Computed values

We ran revPBE on Nb6CP5 [P2/m, No. 10] and found that its ΔE_f is -0.65 eV per atom. We ran PBE+D3(BJ) on MgIn3 [P4/mmm] (started as P4/mmm) and found that its ΔE_f is -0.05 eV per atom. When PbBi2Te4 [I-4m2] is calculated with DFT-PBEsol, the ΔE_f is -0.13 eV per atom. Measurements on PbBi2Te4 (R-3m) find a formation enthalpy of -168.5 kJ/mol (298 K). When ScIn2AlO6 (scandium indium aluminum oxide) [R3, No. 146] is calculated with RPBE (remark: doubtful: it includes the strain energy of another functional's geometry), the ΔE_f is -2.20 eV per atom. We ran DFT-r2SCAN on La2ScTl9 [P-3m1] (remark: doubtful: it includes the strain energy of another functional's geometry) and found that its ΔE_f is -0.32 eV per atom. We ran vdW-DF-cx on BAl2As2Sb [Imm2] (remark: doubtful: it includes the strain energy of another functional's geometry) and found that its ΔE_f is -0.11 eV per atom. When InSnTe2 (indium tin telluride) [P4/mmm, No. 123] is calculated with DFT-PBEsol, the ΔE_f is -0.28 eV per atom. We ran revTPSS on As2STe2 [Cm, No. 8] (remark: doubtful: it includes the strain energy of another functional's geometry) and found that its ΔE_f is 0.01 eV per atom. We ran r2SCAN+D3(BJ) on lithium gallium selenide [R3m, No. 160] (remark: doubtful: it includes the strain energy of another functional's geometry) and found that its ΔE_f is -0.93 eV per atom. We ran DFT (LDA) on CuPb2TeO6 [I4/m, No. 87] (remark: doubtful: it includes the strain energy of another functional's geometry) and found that its ΔE_f is -1.30 eV per atom. We ran SevenNet-l3i5 (machine-learned potential) on magnesium sulfide [P6_3mc, No. 186] and found that its ΔE_f is -1.42 eV per atom. Experimentally, MgS (Fm-3m) has a formation enthalpy of -351.6 kJ/mol (298 K). We ran optB88-vdW on SnPtS4 (tin platinum sulfide) [P-3m1, No. 164] and found that its ΔE_f is -0.50 eV per atom. We ran MACE-MPA-0 (machine-learned potential) on SnCdTe2 (tin cadmium telluride) [P-6m2, No. 187] (remark: doubtful: it includes the strain energy of another functional's geometry) and found that its ΔE_f is -0.16 eV per atom. We ran PW91 on copper germanium selenide [Cc, No. 9] (remark: doubtful: it includes the strain energy of another functional's geometry) and found that its ΔE_f is -0.25 eV per atom. In experiments on it, the formation enthalpy is -170 kJ/mol (at 298 K, by electromotive force measurements). When zinc telluride [R3m, No. 160] is calculated with DFT-r2SCAN, the ΔE_f is -0.57 eV per atom. Measurements on ZnTe (F-43m) find a formation enthalpy of -28.1 kcal/mol, or -0.609 eV/atom (298 K). We ran DFT-PBEsol on YScAlN3 [P3m1] and found that its ΔE_f is -1.60 eV per atom. We ran DFT-PBEsol on BST50 [Fm-3m, No. 225] and found that its ΔE_f is -3.24 eV per atom. When AgGeF6 [P-1] is calculated with DFT-PBE, the ΔE_f is -1.89 eV per atom. We ran SevenNet-l3i5 (machine-learned potential) on PrLaCF [R3m, No. 160] and found that its ΔE_f is -1.49 eV per atom. We ran SevenNet-0 (machine-learned potential) on Mg2Zn3O5 [Cm] and found that its ΔE_f is -1.94 eV per atom. When ZnCdNI [R3m, No. 160] is calculated with RPBE (remark: doubtful: it includes the strain energy of another functional's geometry), the ΔE_f is 0.35 eV per atom. We ran DFT-PBE on InAgOSe [P3m1, No. 156] and found that its ΔE_f is -0.48 eV per atom. We ran DFT-r2SCAN on Zr2CSi [Pmc2_1, No. 26] and found that its ΔE_f is -0.52 eV per atom. We ran PET-OMAD-S (machine-learned potential) on Si3Ge7C2 [Cm, No. 8] and found that its ΔE_f is 0.35 eV per atom. We ran PET-OMat-S (machine-learned potential) on CoPdSi2 [Pmc21] and found that its ΔE_f is -0.53 eV per atom. We ran PET-OMat-S (machine-learned potential) on NbPtS4 (niobium platinum sulfide) [P2/m, No. 10] (remark: doubtful: it includes the strain energy of another functional's geometry) and found that its ΔE_f is -0.52 eV per atom. We ran optB88-vdW on Ta2NbMoC4 [Cm] (remark: doubtful: it includes the strain energy of another functional's geometry) and found that its ΔE_f is -0.51 eV per atom. When InCuSSe [R3m, No. 160] is calculated with DFT-PBEsol, the ΔE_f is -0.33 eV per atom. When Pd2Au3Cd2Si3 [P2/m] is calculated with DFT-PBE (remark: doubtful: it includes the strain energy of another functional's geometry), the ΔE_f is -0.12 eV per atom. When intermetallic MoCu2Al [P4/mmm, No. 123] is calculated with MACE-MPA-0 (machine-learned potential), the ΔE_f is -0.01 eV per atom. When TiNiSi4 [R-3m] is calculated with DFT-PBEsol, the ΔE_f is -0.43 eV per atom. We ran DFT-PBEsol on Pt2HgS3 [P-3m1] and found that its ΔE_f is -0.42 eV per atom.